Computed values

Task: estimate the LDA result for W2TaHfO8 (C2/m) (remark: doubtful: the cells may be in different spin or electronic states, so their differences needn't come from the stated change).
Answer: electronic density of states near the Fermi level (within about 0.4 eV) 0.559 states/eV per atom

Q: What does HSEsol give for ordered PbSe0.5Te0.5 (Fd-3m)?
A: The calculated band gap is 0.92 eV.
Measurements on PbSe0.5Te0.5 (alloy, Fm-3m) find a band gap of 0.3 eV (300 K, optical gap).

Task: estimate the PBEsol+DMFT result for Pt3Ru5 (C2/m).
Answer: calculated band gap 0.00 eV

Task: estimate the r²SCAN+D3(BJ) result for Hf3Se2Te4 (P-3m1).
Answer: formation energy -1.16 eV atom⁻¹